Calculated properties

Al3PAs2 (space group P63mc), on the lattice of Ga3PAs2 / HSEsol / calculated electronic band gap 2.27 eV
TaNbAl (space group I4mm) / r²SCAN / D(E) averaged from about 0.2 eV below to about 0.2 eV above EF 0.984 states/eV per atom / mean magnitude of the group velocity on the Fermi surface 2.877 10⁵ m/s / intraband plasma frequency ωp (isotropic average) 3.840 eV / Drude ħω_p (ab-plane component) 3.929 eV / Drude plasma energy ħω_p along the c axis 3.657 eV / ρ0λ averaged over transport directions 11.03 10⁻¹⁶ Ω m²
cubic NbRhSn (space group F-43m) / LDA / calculated electronic band gap 0.67 eV
orthorhombic La2AlSi (space group Amm2) / GGA-PBEsol / ρ(300 K) 76.1 μΩ-cm
trigonal NaRhS2 (space group P-3m1), -1% uniaxial strain along [11-20] / r²SCAN+D3(BJ)-ATM / calculated electronic band gap 1.21 eV
tetragonal bismuth copper oxysulfide (space group P4/nmm) / MS-B86bl / calculated minimum vertical band gap 0.682 eV [experiment: band gap 1.1 eV (tetragonal ZrCuSiAs type, powder, 300 K, UV-Vis diffuse reflectance)]
cubic Co7Al (space group Fm-3m), -1.5% uniaxial strain along [001] / GGA-PBEsol / lowest ω_opt(Γ) (< 0 if imaginary) 89.76 cm⁻¹
monoclinic Al4GeO8 (space group C2/m), +1% uniaxial strain along [100] / r²SCAN (remark: without LO-TO splitting) / highest optical phonon frequency at Γ 910 cm⁻¹
hexagonal ScAgGa (space group P-6m2), +1.5% uniaxial strain along [1-100], other dimensions held / r²SCAN / D(E) averaged from about 0.2 eV below to about 0.2 eV above EF 0.695 states/eV per atom / mean magnitude of the group velocity on the Fermi surface 4.343 10⁵ m/s / strain-induced change in total energy 2.442 meV per atom / σ_uniaxial (tensile > 0) 2.732 GPa
tetragonal CaZn2Al2 (space group P4/mmm) / LDA / E_form -0.31 eV per atom
CsCdTlCl6 (space group P312), -0.75% biaxial strain in the (0001) plane / rev-vdW-DF2 / calculated minimum vertical band gap 2.199 eV
SnTiO3 (space group R-3m), on the lattice of ZnTiO3 / HISS (remark: doubtful: a control may not isolate what it is meant to, or may not be quite as described) / calculated minimum vertical band gap 1.625 eV
K2HgBr2Cl2 (space group C2/m) / r²SCAN (remark: doubtful) / harmonic mean of the directional hole effective masses 1.448 mₑ
cubic Sr2LaFeO6 (space group Fm-3m) / PBEsol+U (remark: not the ground state) / calculated electronic band gap 0.58 eV
rhombohedral Ca2Co3Au (space group R-3m), +1% biaxial strain in the (10-10) plane / GGA-PBEsol / magnetic moment 0.60 μB/atom
rhombohedral YNi2Ge (space group R-3m) / GGA-PBEsol / θD from elastic constants 330.9 K
trigonal FrRbAg2Te2 (space group P-3m1) / GGA-PBEsol / K0 27 GPa
tetragonal LaCoGa5 (space group P4/mmm) / GGA-PBEsol / D(E) averaged from about 0.2 eV below to about 0.2 eV above EF 0.346 states/eV per atom
orthorhombic potassium nitrite (space group Imm2) / GGA-PBEsol / atomic volume 18.3 Å³/atom [experiment: KNO2 (Cm): volume 18.41 Å³/atom (diffraction)]
cubic barium aluminum niobate (space group Fm-3m), at 1.5 GPa / r²SCAN / atomic volume 12.6 Å³/atom
rhombohedral CaAu4Sb2 (space group R-3m) / HSE / E_form -0.32 eV per atom
orthorhombic AuPd2Al4 (space group Cmmm) / HSE (remark: doubtful: it includes the strain energy of another functional's geometry) / E_form -0.73 eV per atom
Hf4GeC2P (space group P-6m2) / LAK / E_form -1.00 eV per atom
Ta2WVC4 (space group Amm2) / r²SCAN+SOC / E_form -0.22 eV per atom
orthorhombic silica (space group Pna21) / GGA-PBEsol (remark: doubtful: two programs disagree under PBEsol) / atomic volume 15.1 Å³/atom [experiment: SiO2 (P3221): volume 12.56 Å³/atom (diffraction)]
tetragonal KLaHf2O6 (space group P4/mmm) / HSE / E_form -3.47 eV per atom
orthorhombic BaSrZnAs2 (space group Cmc21) / r²SCAN / harmonic mean of the directional hole effective masses 0.295 mₑ / shear modulus (VRH average) 25.38 GPa / polycrystalline Young's modulus (Hill) 63.62 GPa / Hill-averaged Poisson ratio 0.253 / longitudinal sound velocity vl (polycrystalline) 3.896 km s⁻¹
ZrMoSi6 (space group P4/mmm) / r²SCAN / ρ 5.038 g cm⁻³ / average nearest-neighbor distance 2.653 Å / lattice constant a 3.752 Å / cell parameter along the c axis 8.326 Å / average distance from the Si site to its 12 nearest neighbors 2.754 Å
tetragonal CoNiIr4 (space group P4/mmm) / GGA-PBEsol / K0 324 GPa
tetragonal Na2CsNbO4 (space group I-42m), -3% biaxial strain in the (001) plane / BLYP+D3(BJ) / total (electronic + ionic) dielectric constant 5.9
rhombohedral WSTe (space group R3m), at 4.5 GPa / LDA / atomic volume 19.1 Å³/atom
PtAg3 (space group Pm-3m), -1% uniaxial strain along [001] / MACE-MPA-0 (machine-learned potential) / atomic volume 17.2 Å³/atom